DFT results

Task: estimate the PET-OMat-S (machine-learned potential) result for InGa2 [I4/mmm] (+2% biaxial strain in the (001) plane).
Answer: volume 22.5 Å³ per atom

Experimentally, MgZn3Te4 (alloy, F-43m) has a band gap of 2.4 eV (UV-vis-NIR transmittance).
Task: estimate the HSE06 result for MgZn3Te4 [P-43m].
Answer: calculated band gap 2.27 eV

Task: estimate the r2SCAN result for Sr2CdGeN [P21/m] (-1% biaxial strain in the (001) plane).
Answer: lattice constant a 7.515 Å, lattice constant b 3.799 Å, lattice constant c 9.073 Å, density 5.038 g/cm³, mean distance to the nearest neighbour 2.425 Å and shortest distance from Cd to its first shell of neighbours 2.168 Å

Q: What does r2SCAN give for Co5Al7 [Amm2] (+4.5% shear strain between [100] and [010])?
A: The density of states within about 0.4 eV of the Fermi level is 0.714 states/eV per atom, the spin polarisation near the Fermi level is -34.23 % and the largest spin moment on one atom is 1.264 μB.

In experiments on unstrained La2Cu2O5 (Pbam), the volume is 12.52 Å³/atom (296 K, diffraction).
Q: What does PBEsol give for La2Cu2O5 [Pbam] (+2.4% biaxial strain in the (001) plane)?
A: The volume is 12.4 Å³ per atom.

Task: estimate the PET-MAD-S 1.6 (machine-learned potential) result for Sc3CoGa3Ge2 [P-62m] (-0.75% uniaxial strain along [1-100]).
Answer: energy relative to the unstrained cell 0.477 meV/atom and uniaxial stress, positive in tension -1.194 GPa

Q: What does SOGGA give for BaSrHg2Sb2 [P-3m1]?
A: The density of states within about 0.2 eV of the Fermi level is 0.332 states/eV per atom.

Q: What does r2SCAN give for ZrV6Mn2 [C2/m]?
A: The volume is 13.5 Å³ per atom.

Task: estimate the PET-MAD-S 1.6 (machine-learned potential) result for Pd3Al [Fm-3m].
Answer: lowest optical phonon at the zone centre (negative if imaginary) 144.8 cm⁻¹

Q: What does PET-OMat-S (machine-learned potential) give for MoMnAs [P4/nmm] (+1.5% uniaxial strain along [100])?
A: The volume is 15.7 Å³ per atom.

Q: What does EAM (force field) give for Co2Pt2NiAl [C2/m] (+3% uniaxial strain along [001])?
A: The energy relative to the unstrained cell is 5.164 meV/atom and the uniaxial stress, positive in tension is 4.172 GPa.

Q: What does PBEsol+DMFT give for CsCl-type CoFe?
A: The largest lasting moment of a d shell in the paramagnet is 2.318 μB and the largest instantaneous moment of a d shell is 2.619 μB.

As measured, CrS (P63/mmc) has a density of 4.85 g/cm³ (hexagonal) and a = 3.455, c = 5.766 Å (NiAs type).
Task: estimate the PBEsol result for CrS [P63/mmc] (remark: not the ground state).
Answer: density 5.205 g/cm³, mean distance to the nearest neighbour 2.376 Å, lattice constant a 3.355 Å, lattice constant c 5.502 Å and mean distance from the Cr site to its 6 nearest neighbours 2.376 Å

Q: What does HSE06 give for CaAgTe2 [P4/mmm] (on the lattice of CaAgSe2)?
A: The density of states within about 0.2 eV of the Fermi level is 0.299 states/eV per atom and the mean Fermi velocity is 8.225 10⁵ m/s.

Task: estimate the r2SCAN result for Ba2GeS3 [C2/c].
Answer: formation energy -1.62 eV per atom

Experiment gives GeS2 (phase not stated) a band gap of 3.4 eV.
Task: estimate the HSE06 result for GeS2 [P41212].
Answer: calculated band gap 2.97 eV